Compound, Space group, Case, Theory, Remark, Result, experiment
Ga4AlP3Sb2, Cm, "neutral Ga_i, calculated in a cell of 30 atoms", r²SCAN, -, largest shift of a host atom 0.223 Å, -
Mg3LaY2Zn6In3, C2, -, vdW-DF-cx, -, density of states within about 0.4 eV of the Fermi level 0.500 states/eV per atom, -
(1 1 0)-oriented FeNiCu2 surface, P4mm, 5.3-Å-thick slab, GGA-PBEsol, -, net magnetic moment 0.86 μB/atom, -
AgCu2Al2In2, Amm2, -, GGA-PBEsol, -, volume 17.0 Å³/atom, -
(0 0 1)-oriented pyrite-type iron ditelluride surface, -, 15.4-Å-thick slab, vdW-DF3-opt2, doubtful: the gap is so narrow that the bands may be crossed or inverted, calculated smallest direct gap 0.109 eV, -
HfS2, Fd-3m, -, HSE12s, -, calculated widest gap near the Fermi level 1.447 eV; calculated gap between filled and empty levels 1.447 eV, "HfS2 (CdI2-type layered hexagonal, P-3m1): band gap 2.01 eV (single crystal, 300 K, optical absorption)"
(1 0 0)-oriented RbGdTe4 surface, P4/nbm, 6.8-Å-thick slab, HSE06, -, net magnetic moment 1.17 μB/atom, -
ScRhSi3, Cmmm, -, BLYP, -, density of states within about 0.4 eV of the Fermi level 0.446 states/eV per atom, -
Na5AuBrCl3, Cm, -, GGA-PBEsol, -, volume 23.6 Å³/atom, -
Cd4S3Te, Pm, "neutral S_Te, 32-atom cell, chemical potentials of the pure elements", r2SCAN+rVV10, doubtful: it includes the strain energy of another functional's geometry, formation energy -0.75 eV, -
(11-20)-oriented MoRu2Co surface, P-6m2, 6.7-Å-thick slab, r²SCAN, -, density of states within about 0.2 eV of the Fermi level 0.825 states/eV per atom; spin polarisation near the Fermi level -12.11 %; largest spin moment on one atom 2.140 μB, -
SrCuMnGe2, I-4m2, -, HSE06, -, density of states within about 0.2 eV of the Fermi level 0.163 states/eV per atom; spin polarisation near the Fermi level 61.10 %; largest spin moment on one atom 4.020 μB, -
MgSnSi2O6, R3, "atomically thin sheet, 1 ML", LDA, doubtful: it includes the strain energy of another functional's geometry, formation energy -2.64 eV/atom, -
Ta2Mo3, P4/mmm, -, HSE06, -, calculated band gap 0.00 eV, -
(1 1 0)-oriented LaPdIn4 surface, Cmcm, 13.2-Å-thick slab, HISS, -, calculated band gap 0.00 eV, -
Mg2Zn4Se3Te3, Cm, "I substituting for Te (next to 4 Zn), 1 in 9", r2SCAN+SOC, doubtful, substitution energy 1.37 eV, -
Ta4WTiC6, P3m1, "Nb substituting for Ta (site 2 of 4), 1 in 16", r²SCAN, "doubtful: the cells may differ in a second way, such as a distortion that only some of them made, so their differences needn't come from the stated change", lattice constant a 3.131 Å; lattice constant c 15.34 Å; change in volume per atom 0.189 %, -
(1 1 0)-oriented Au5Cu3 surface, P4/mmm, 4.0-Å-thick slab, r²SCAN, -, mean distance to the nearest neighbour 2.606 Å; distance between the film's outermost nuclei 2.113 Å; shortest distance between two atoms 2.601 Å, -
Te3As4, R-3m, "neutral V_As (6-fold site), calculated in a cell of 49 atoms", TASK, doubtful, density of states within about 0.4 eV of the Fermi level 0.255 states/eV per atom, -
Mg5Pt2, C2/c, -, r2SCAN+D3(BJ)+SOC, -, calculated band gap 0.00 eV, -
(0 1 0)-oriented Be2CdSe3 surface, Fdd2, 11.6-Å-thick slab, GGA-PBEsol, -, calculated smallest direct gap 2.371 eV, -
VNbO4, Cmm2, -, r²SCAN, -, net magnetic moment 0.33 μB/atom, -
(1 0 0)-oriented RbBaBr3 surface, Pmmn, 4.9-Å-thick slab, HSE12s, -, electron affinity 2.15 eV, -
W2Ga2Al7, C2/m, -, HISS+SOC, -, calculated band gap 0.00 eV, -
La3AgO6, P2/m, -, r²SCAN, -, lattice constant a 3.973 Å; lattice constant b 5.751 Å; lattice constant c 6.974 Å; density 6.670 g/cm³; mean distance to the nearest neighbour 2.182 Å; mean distance from Ag to its 4 nearest neighbours 2.005 Å, -
Ti2MoP2, P4/mbm, -, r²SCAN, -, volume 14.1 Å³/atom, -
lapieite (CuNiSbS3), -, "(0 1 0) slab, 3.7-Å-thick slab", r²SCAN, -, calculated band gap 0.22 eV, -
Zr3GeO, Cmcm, -, SevenNet-0 (machine-learned potential), without LO-TO splitting, highest zone-center phonon frequency 417 cm-1, -
GeSi11, P31m, "Al substituting for Si (site 5 of 5), 1 in 66", SevenNet-0 (machine-learned potential), -, substitution energy 0.15 eV, -
CaMg5Sc4, P4/mmm, "neutral Mg vacancy (site 2 of 3), 40-atom cell, from the pure elements", PET-MAD-S 1.6 (machine-learned potential), -, formation energy 1.33 eV, -
RbKSe5, Cm, "(010) surface, 16.8 Å film", r2SCAN+D3(BJ), -, electron affinity 3.48 eV, -
t-tellurium, -, "neutral Li_i, 27-atom cell, chemical potentials of the pure elements", LDA, doubtful: it includes the strain energy of another functional's geometry, formation energy -0.86 eV, -